Computed values

- Cd3SnS4 in I-42m, on the lattice of Cd3SnSe4: GGA-PBEsol softest optical mode frequency at q = 0 (negative if unstable) 58.80 cm^-1, ⟨ε∞⟩ 6.947, n∞ (orientational average) 2.636
- HfZn3 in #194: rMS-RPBEl density of states within about 0.2 eV of the Fermi energy 0.406 states/eV per atom
- Sn4SeS3 in #8: GGA-PBEsol calculated band-gap energy 0.7 eV; vs observed: SnS0.75Se0.25 (alloy, orthorhombic, Pnma): smallest direct gap 1.2 eV (film, UV-Vis transmission)
- Co4Ni2AlIn5 in #139: HSE average volume per atom 14 Å3/atom
- NbZrN in #129: AM05 average volume per atom 14 Å3/atom
- CaMg7O8 in P3m1: vdW-DF3-opt2 average volume per atom 13 Å3/atom
- BaCaZn2Si2 in #164, in the BaCaZn2Ge2 lattice: r²SCAN density of states within about 0.2 eV of the Fermi energy 0.162 states/eV per atom
- HfSn3SSe7 in P3m1, -1.2% biaxial strain in the (0001) plane: r²SCAN+D3(BJ) strain energy 3.294 meV atom⁻¹, avg. in-plane stress (+ = tension) -1.760 GPa
- LiNiBr4 in #82: r²SCAN0 (remark: not the ground state) average volume per atom 31 Å3/atom
- NbPtGe in P21/m: r²SCAN softest optical mode frequency at q = 0 (negative if unstable) 83.43 cm^-1
- Tl3VO4 in #44: evGW@r²SCAN calculated Eg^dir 4.439 eV
- BiAuF6 in #225: r²SCAN (remark: doubtful: a missing or small moment may come from starting with too little spin, or none) softest optical mode frequency at q = 0 (negative if unstable) 34.78 cm^-1